DFT results

With PBE+D3(BJ), we obtain for rhombohedral PbSiSb$_2$ (R3m) a lowest zone-center optical phonon frequency (negative if imaginary) of 22.92 cm-1.
With DFT-PBE, we obtain for SnReNi2 (Fm-3m) a formation enthalpy of 0.29 eV per atom.
Calculations on hexagonal VNbCP (P$\bar{6}$m2) (-0.8% biaxial strain in the (10-10) plane) with DFT-PBE yield a density of states within about 0.2 eV of the Fermi energy of 0.387 states/eV per atom, a strain energy E$_s$ of 2.139 meV per atom and a half-trace of the in-plane stress tensor (compression negative) of -3.562 GPa.
Calculations on trigonal ordered Cd$_{0.5}$Zn$_{0.5}$Se$_{0.5}$Te$_{0.5}$ (P3m1) with PBE+D3 (remark: without LO-TO splitting) yield a top zone-centre optical mode of 220 cm-1.
Calculations on rhombohedral ScAlO$_3$ (R$\bar{3}$) (at 4.5 GPa) with PET-MAD-S 1.6+D3(BJ) (machine-learned potential) yield a volume of 9.8 Å³/atom. In the lab, ScAlO3 (Pnma) at ambient pressure shows a volume of 9.30 Å³/atom (diffraction).
With EAM (force field), we obtain for bcc Co (remark: doubtful: the cell is unstable against strain in DFT) an arithmetic mean of the Voigt and Reuss shear moduli of 55.39 GPa, a Young's modulus E in the Hill approximation of 152.3 GPa, an elastic stiffness c11 of 217.4 GPa, an elastic stiffness c12 of 195.8 GPa, an elastic stiffness c44 of 137.1 GPa and a Poisson's ratio from the Hill-averaged bulk and shear moduli of 0.375. When Co (P63/mmc) is measured, the shear modulus is 76.3 GPa and the Poisson's ratio is 0.3. When Co (hcp, P63/mmc) is measured, the Young's modulus is 207 GPa.
Calculations on monoclinic ZrPtS$_4$ (P2/m) with GW (G0W0 from PBE) yield a calculated minimum direct band gap of 1.385 eV.
Calculations on orthorhombic Hf$_3$Si$_3$As$_8$ (Imm2) with DFT-r2SCAN yield a formation enthalpy of -0.27 eV per atom.
Calculations on trigonal SiC (P3m1) with HSE06@PBE yield a calculated energy gap of 2.69 eV. Experimentally, SiC (phase not stated) has a band gap of 3.26 eV.
With DFT-PBE, we obtain for orthorhombic RuNbO$_4$ (Cmmm) (+1.6% biaxial strain in the (100) plane) a unit cell dimension a of 6.628 Å, a lattice parameter b of 6.839 Å, a length of lattice vector c of 3.095 Å, a mass per unit volume of 6.107 g/cm^3, a ⟨d$_{NN}$⟩ of 2.019 Å and a shortest O–neighbor distance in the first coordination shell of 2.003 Å.
With DFT-r2SCAN, we obtain for hexagonal diamond Si (P63/mmc) a calculated energy gap of 0.61 eV. In the lab, it shows a band gap of 1.2 eV (4-layer polytype, optical transmission).
Calculations on VO2(B) (C2/m) (+3.6% shear strain between [010] and [001]) with DFT-PBE yield a net magnetization of 0.33 μB/atom.
With DFT-PBEsol, we obtain for monoclinic ordered Sn$_{1.5}$Ge$_{0.5}$SiN$_4$ (Pm) (remark: doubtful) a hole conductivity effective mass (directional harmonic mean) of 2.563 m0.
With DFT-PBE, we obtain for a sheet of LuTaS2Se2 a ⟨d$_{NN}$⟩ of 2.535 Å, a vertical distance between the top and bottom atoms of 3.045 Å, a unit cell dimension a of 3.680 Å, a lattice parameter b of 6.538 Å and a Lu-site bond length averaged over the 5 nearest neighbours of 2.696 Å.
Calculations on TiCo2Al (P4/mmm) with DFT-PBE yield a density of states within about 0.2 eV of the Fermi energy of 0.536 states/eV per atom, a mean magnitude of the group velocity on the Fermi surface of 2.961 10⁵ m/s, a spin polarisation in the vicinity of the Fermi level of 42.03 % and a max. atomic spin moment m$_s$ of 0.537 μ_B. When TiCo2Al (Fm-3m) is measured, the ordered moment is 0.35 μB (for Co).
With DFT-r2SCAN, we obtain for cubic Zn$_3$P$_2$ (Pn$\bar{3}$m) (on the lattice of Zn3As2) a ⟨d$_{NN}$⟩ of 2.536 Å and a P-site bond length averaged over the 6 nearest neighbours of 2.536 Å.